DFT results

PET-OMat-S (machine-learned potential) run on MgHf2N3I (P4/mmm), (110) surface, 4.5 Å film finished: surface energy σ = 0.40 J m⁻²
AM05 run on TaNb (No. 65), (100)-oriented surface, 9.8 Å thick layer (remark: doubtful: it includes the strain energy of another functional's geometry) finished: surface energy σ = 2.78 J m⁻²
GGA-PBE run on ScCuTe₂ (No. 156) finished: bulk modulus B = 55 GPa
GGA-PBEsol run on TiSi, film with its surfaces parallel to the (100) planes, with a thickness of about 7 Å finished: work function = 3.96 eV
r²SCAN run on akimotoite (MgSiO₃) (No. 148) finished: formation energy = -3.01 eV per atom; vs measured: formation enthalpy = -1486.6 kJ/mol (ilmenite, 298 K)
PW91 run on TaNbC₂ (No. 166), neutral Nb_{Ta}, cell size N_atoms = 28 finished: electronic DOS in a window of about ±0.4 eV centered on the Fermi energy = 0.333 states/eV per atom
GGA-PBE run on VW₂Ta₃C₆ (No. 174) finished: electronic DOS in a window of about ±0.4 eV centered on the Fermi energy = 0.447 states/eV per atom
PET-OMat-S (machine-learned potential) run on PtSn₄ (No. 68), (001)-oriented surface, 13.1 Å thick layer finished: surface energy σ = 0.54 J m⁻²
GGA-PBE run on TiVO₄ (No. 65) finished: formation energy = -2.65 eV per atom
GGA-PBEsol run on BaCaTa2O6 (Fm-3m) finished: volume = 13.2 Å^3/atom
GGA-PBE run on AgCuAl₂, film with its surfaces parallel to the (110) planes, about 8 Å thick, with nickel in place of the outermost silver (remark: doubtful) finished: electronic DOS in a window of about ±0.2 eV centered on the Fermi energy = 0.427 states/eV per atom
optB86b-vdW run on BiSbSe₂Te (No. 160), ultrathin sheet, 1L finished: computed E_g (direct) = 1.187 eV; vs measured: bulk BiSbSe2Te (tetradymite solid solution, R-3m): band gap = 0.3 eV (77 K, scanning tunneling spectroscopy)
GGA-PBE run on Ta3Nb (Fm-3m) finished: polycrystalline longitudinal sound velocity = 4.365 km/s, shear sound speed (polycrystalline) = 2.086 km/s, θ_D from the mean sound velocity = 265.4 K; vs measured: Nb0.25Ta0.75 (alloy, Im-3m): Debye temperature = 260 K
GGA-PBE run on WC-type NbN (P-6m2) finished: formation energy = -1.18 eV per atom; vs measured: NbN (phase not stated): formation enthalpy = -56.2 kcal/mol, or -1.22 eV/atom (298 K)
optB88-vdW run on Sc₃AlN₄ (No. 166), (112̄0)-oriented surface, 6.2 Å thick layer finished: ionization energy = 4.04 eV
rev-vdW-DF2 run on molybdomenite (PbSeO₃), ultrathin sheet, 1L finished: cleavage energy = 0.67 J m⁻²